Computed values

Sn2CaBa(001) slab in Pmmn, orthorhombic; r2SCAN; surface energy 0.28 J m-2
HoOF in Pnma, orthorhombic; r2SCAN; ρ 9.24 g/cm^3; E_hull (compound itself excluded from the hull) 46 meV atom⁻¹ [lab value: HoOF (phase not stated): density 8.4 g/cm³]
Bi2Se3 in P6_3mc, hexagonal; rev-vdW-DF2; ρ 7.42 g/cm^3; E_hull (compound itself excluded from the hull) -66 meV atom⁻¹ [lab value: Bi2Se3 (R-3m): density 7500 kg/m³, or 7.5 g/cm³]
NaNbN2 in Pna21; r2SCAN; ρ 3.85 g/cm^3; E_hull (compound itself excluded from the hull) -146 meV atom⁻¹; E_coh 5.27 eV per atom
RuHf6Sb2 in P-62m, hexagonal, neutral vacancy on the Sb sublattice (V_Sb); r2SCAN; vacancy-induced Δμ_tot 0.00 μ_B
LuAg3O6 in P3121; r2SCAN; total magnetic moment per atom 0.00 μB/atom
delafossite AgAlO2 in R-3m, (0001) surface, slab: large; the study of adsorption in HSE06+D4 (starting from r2SCAN+rVV10's structures); E_ads of CO (HSE06+D4) -1.73 eV
β-GaO2H; HSE06; theoretical lowest direct bandgap 5.20 eV; theoretical energy gap including spin-orbit interaction 5.20 eV; ρ 5.39 g/cm^3; E_hull (compound itself excluded from the hull) 20 meV atom⁻¹ [lab value: GaO2H (Pnma): band gap 4.9 eV (nanostructure, UV-vis absorption); GaO2H (α, Pnma): optical gap 5.27 eV (direct allowed transition, sol-gel dip-coated film on quartz, UV-VIS absorption); GaO2H (phase not stated): density 5.23 g/cm³ (orthorhombic)]
VGaO4 in P-1, triclinic; r2SCAN+U; ρ 4.08 g/cm^3; E_hull (compound itself excluded from the hull) -20 meV atom⁻¹
V17SiO45 in Cm, monoclinic; r2SCAN+U; G 39 GPa; E-modulus 97 GPa
HgMg3Te4 in P-43m, cubic, start: r²SCAN; G0W0@r2SCAN; min. E_g^dir (G0W0, r2SCAN start) 2.56 eV; smallest vertical gap minus band gap by single-shot GW on r2SCAN orbitals 0.00 eV
Sc3SeS in P4/nmm, (001) surface; r2SCAN+D4; E_vac − E_F 3.89 eV
In8Cd4CuAg4Li3S20 in I-4, tetragonal; r2SCAN; volume per atom 23.9 A^3/atom
V2U2CuKO12 in P2_1/c, monoclinic; r2SCAN; electronic part of the relative permittivity at the r²SCAN level 3.88
CaYNi4 in R-3m; r2SCAN; G 41 GPa; E-modulus 109 GPa
AlLaBr6 in Pnna, orthorhombic; an estimate of Ce³⁺'s light (PBEsol ΔSCF and a learned potential's force constants, scaled to measurement); estimated photon energy of 5d → 4f emission from trivalent cerium 3.34 eV
ErRh3Ge2 in Imma, (101) surface, another cut; r2SCAN; surface energy 1.54 J m-2
HfSiTe in P4/nmm, tetragonal; r2SCAN; ρ 8.04 g/cm^3; E_hull (compound itself excluded from the hull) -9 meV atom⁻¹; E_coh 5.23 eV per atom; electronic DOS g(E_F) 0.21 per eV per atom [lab value: density 8.47 g/cm³ (calculated from lattice parameters)]
Be2ZnCdTe4 in P2_1, monoclinic; r2SCAN+rVV10; total magnetic moment per atom 0.00 μB/atom
La3Ga5SnO14 in P321; HSE06; theoretical lowest direct bandgap 5.30 eV; theoretical energy gap including spin-orbit interaction 5.18 eV; ρ 6.00 g/cm^3; E_hull (compound itself excluded from the hull) -8 meV atom⁻¹ [lab value: band gap 4.6 eV (langasite family)]
HfCaO3(0001) slab in R-3, rhombohedral; r2SCAN; ionization potential (IP) 4.30 eV
KGdC2O6 in C2/c, monoclinic; r2SCAN+U, at the excited state's structure; depth of the Ce³⁺ 5d level below the conduction band minimum 0.44 eV
ScFePt2 in I4/mmm; r2SCAN; ρ 13.14 g/cm^3; E_hull (compound itself excluded from the hull) 107 meV atom⁻¹; E_coh 5.81 eV per atom; electronic DOS g(E_F) 0.42 per eV per atom
Mg2ZnTe3 in Cc; HSE06; theoretical lowest direct bandgap 2.93 eV; theoretical energy gap including spin-orbit interaction 2.64 eV
ScRe3Al8 in P6/mmm, (11-21) surface; r2SCAN; surface energy 1.37 J m-2
Ca3SrP2I2 in R-3m, rhombohedral; r2SCAN; ΔE_f -1.64 eV per atom
BaGeAs2 in I-42d, tetragonal; r2SCAN; G 20 GPa; E-modulus 53 GPa
NbHfSrBaO6 in F-43m, cubic, neutral vacancy on the O sublattice (V_O), O-rich; r2SCAN; E_form 6.73 eV
Nb2ZnGa5 in P-4m2, no spin; r2SCAN; volume per atom 15.6 A^3/atom
Be7O6S in R3, rhombohedral; r2SCAN+rVV10; ΔE_f -2.60 eV per atom
Nb16Li13O32 in P-3m1, trigonal; r2SCAN; bulk elastic modulus 123 GPa
MgLaSiO4F in C2/c, monoclinic; r2SCAN+rVV10; ρ 4.73 g/cm^3; E_coh 6.46 eV per atom